{"formula": "CdSbS2Cl", "sg": "Pnma", "xc": "PBE0@PBE", "computed bandgap [eV]": 3.12}
{"formula": "Ti2NbMoN4", "sg": "P3m1", "xc": "DFT-PBEsol", "DOS spin polarization near EF [%]": -0.43, "maximum spin magnetic moment on a single atom [μ_B]": 0.344}
{"formula": "MoSSe", "sg": "P63mc", "case": "2D form, 3 monolayers", "xc": "PBE+D3(BJ)", "computed smallest valence-to-conduction band gap at the same k-point [eV]": 0.458}
{"formula": "ordered Sn0.375Si0.125Ge0.5", "sg": "P-43m", "case": "antimony atom occupying a tin lattice site, sublattice concentration 1/12", "xc": "r²SCAN+rVV10", "remark": "doubtful: it includes the strain energy of another functional's geometry", "ΔE_sub [eV]": 0.81}
{"formula": "Au2InSn", "sg": "Pmn21", "case": "(100) surface, 4.0 Å film", "xc": "DFT-PBEsol", "mean nearest-neighbour (NN) spacing [Å]": 2.779, "film thickness (nucleus to nucleus) [Å]": 3.197, "min. internuclear distance [Å]": 2.777}
{"formula": "InGa2As2Sb", "sg": "P3m1", "case": "(11-20) facet, 4.3 Å slab", "xc": "DFT-PBE", "electron affinity [eV]": 3.76}
{"formula": "Ta-W-Mo compound TaWMo", "sg": "I4mm", "case": "titanium atom occupying a tantalum lattice site, sublattice concentration 1/9", "xc": "DFT-r2SCAN", "mean density of states in a window of roughly ±0.4 eV centred on EF [states/eV per atom]": 0.437}
{"formula": "GaBN2", "sg": "R3m", "case": "(11-20) facet, 7.2 Å slab", "xc": "DFT-PBEsol", "electron affinity [eV]": 3.36}
{"formula": "magnesium zinc oxide (Mg2ZnO3)", "sg": "P21/m", "case": "neutral oxygen vacancy (next to 3 Mg and 3 Zn), vs. pure elements, 24 atoms/cell", "xc": "DFT (LDA)", "formation energy E_f [eV]": 5.70}
{"formula": "BiSbI6", "sg": "R3", "case": "2D form, 2 monolayers", "xc": "HSE06@PBE", "computed bandgap [eV]": 2.84}
{"formula": "In2CO", "sg": "P3m1", "case": "(11-20) facet, 5.5 Å slab", "xc": "PW91", "mean density of states in a window of roughly ±0.2 eV centred on EF [states/eV per atom]": 0.356}
{"formula": "ordered SnS0.5Se1.5", "sg": "P21/m", "xc": "PBE+D3(BJ)", "E_f [eV atom⁻¹]": -0.40}
{"formula": "vanadium tantalum niobium carbide (VTaNbC3)", "sg": "Imm2", "case": "(0 1 0) facet, 6.6 Å slab", "xc": "PET-MAD-S 1.6 (machine-learned potential)", "E_surf [J m⁻²]": 1.58}
{"formula": "ullmannite-type NiSbSe", "case": "neutral selenium-on-nickel antisite, 24-atom simulation cell", "xc": "DFT-PBEsol", "mean outward displacement of first-shell atoms from the defect site [Å]": 0.237, "largest displacement of a host atom [Å]": 0.243}
{"formula": "sodium calcium lanthanum iodide (NaCaLaI6)", "sg": "P312", "xc": "PET-OMat-S+D3(BJ) (machine-learned potential)", "VRH shear modulus G [GPa]": 7.83, "modulus of elasticity (Hill average) [GPa]": 20.82, "elastic tensor component C11 [GPa]": 28.51, "elastic tensor component C12 [GPa]": 15.08, "elastic tensor component C13 [GPa]": 16.95, "elastic tensor component C33 [GPa]": 28.27}
{"formula": "ordered Ge0.5Sn0.25Si0.25O2", "sg": "P1", "case": "neutral oxygen vacancy (site 7 of 8), vs. pure elements, 36 atoms/cell", "xc": "MACE-MPA-0 (machine-learned potential)", "formation energy E_f [eV]": 3.93}
{"formula": "half-Heusler ScPdSb", "case": "(1 1 0) facet, 4.4 Å slab", "xc": "DFT-PBEsol", "mean nearest-neighbour (NN) spacing [Å]": 2.577, "film thickness (nucleus to nucleus) [Å]": 2.451, "min. internuclear distance [Å]": 2.499}
{"formula": "LuGa3", "sg": "Pm-3m", "xc": "DFT-r2SCAN", "remark": "doubtful", "mean density of states in a window of roughly ±0.2 eV centred on EF [states/eV per atom]": 0.364}
{"formula": "SnSi2O6", "sg": "C2", "case": "neutral oxygen vacancy (site 3 of 3), 36-atom simulation cell", "xc": "DFT-PBEsol", "computed maximum bandgap in the neighbourhood of the Fermi energy [eV]": 3.218, "computed energy gap between occupied and unoccupied states [eV]": 3.218}
{"formula": "ordered ScAl0.5In0.5O3", "sg": "R3", "xc": "DFT-PBE", "E_f [eV atom⁻¹]": -3.00}
{"formula": "palladium nickel germanide (PdNiGe2)", "sg": "Pmn21", "case": "(1 0 0) facet, 5.3 Å slab", "xc": "DFT-PBE", "mean nearest-neighbour (NN) spacing [Å]": 2.383, "film thickness (nucleus to nucleus) [Å]": 3.610, "min. internuclear distance [Å]": 2.328}
{"formula": "Ga5AlP4As2", "sg": "P3m1", "case": "neutral phosphorus vacancy (site 3 of 4), 36-atom simulation cell", "xc": "WC", "remark": "doubtful", "cell spin magnetic moment [μ_B]": 0.250, "maximum spin magnetic moment on a single atom [μ_B]": 0.022}
{"formula": "silver iron oxide (AgFeO2)", "sg": "R-3m", "xc": "DFT-PBEsol", "a-axis lattice constant [Å]": 2.820, "c lattice constant [Å]": 18.84, "expt.": "a = 3.018, c = 18.6 Å (CsCl2I type)"}
{"formula": "ordered W0.75Mo0.25S0.25Se1.75", "sg": "P3m1", "case": "bismuth atom occupying a tungsten lattice site (site 3 of 3), sublattice concentration 1/9", "xc": "PBE+D3(BJ)", "remark": "doubtful", "cell spin magnetic moment [μ_B]": 0.357, "maximum spin magnetic moment on a single atom [μ_B]": 0.073}
{"formula": "Si2N2O", "sg": "Cmc21", "xc": "MACE-MPA-0 (machine-learned potential)", "mean atomic volume [Å³ per atom]": 12.2, "expt.": "volume = 11.81 Å³/atom (diffraction)"}
{"formula": "BiSbTe3", "sg": "R3m", "case": "2D form, 2 monolayers", "xc": "HSE06@PBE", "remark": "doubtful", "electron affinity [eV]": 4.22}
{"formula": "Tl3Ga3Se5Te", "sg": "Cm", "xc": "SevenNet-0+D3(BJ) (machine-learned potential)", "mean atomic volume [Å³ per atom]": 28.6}
{"formula": "α-cristobalite SiO2", "case": "(0 0 1) facet, 7.0 Å slab", "xc": "DFT-PBEsol", "electron affinity [eV]": 4.47, "expt.": "SiO2 (amorphous): electron affinity = 0.9 eV (298 K)"}
{"formula": "GeAsSe", "case": "neutral arsenic vacancy in a sheet, vs. pure elements, 24 atoms/cell", "xc": "DFT-r2SCAN", "formation energy E_f [eV]": 1.95}
{"formula": "ordered Mg0.5Zn0.5O", "sg": "P3m1", "case": "neutral copper interstitial defect, 36-atom simulation cell", "xc": "AM05", "computed maximum bandgap in the neighbourhood of the Fermi energy [eV]": 1.675, "computed energy gap between occupied and unoccupied states [eV]": 0.000, "expt.": "Mg0.5Zn0.5O (alloy): band gap = 4.5 eV (film, metastable solid solution)"}
{"formula": "Mg4SSe3", "sg": "R3m", "xc": "MS2", "computed maximum bandgap in the neighbourhood of the Fermi energy [eV]": 3.494, "computed energy gap between occupied and unoccupied states [eV]": 3.494}
{"formula": "Al5N2P2As", "sg": "R3m", "case": "(11-20) surface, 5.4 Å film", "xc": "DFT-r2SCAN", "electron affinity [eV]": 4.52}